DFT results

With revPBE, we obtain for a freestanding sheet of 3R-TaS2 (2 layers thick) a work function φ of 5.9 eV. In the lab, TaS2 (P63/mmc) shows a work function of 5.6 eV.

Calculations on ordered AlP0.125As0.875 in Cm with GFN1-xTB (tight binding) yield an arithmetic mean of the Voigt and Reuss shear moduli of 28.74 GPa, a Young's modulus E in the Hill approximation of 75.56 GPa, a highest phonon frequency at q = 0 for the cell used in the calculation of 411.4 cm⁻¹, a νH of 0.315, an empirical-model Hv of 4.339 GPa and a vL (polycrystal) of 5.358 km s⁻¹.

With PBEsol+D3, we obtain for a film, in (001) orientation, of LaC2 (thickness t ≈ 13 Å) an average DOS within approximately ±0.2 eV of the Fermi level of 0.343 states/eV per atom.

Calculations on YInSc8Ga2N12 in C2/m with DFT-PBEsol yield a mean atomic volume of 11 Å³ per atom.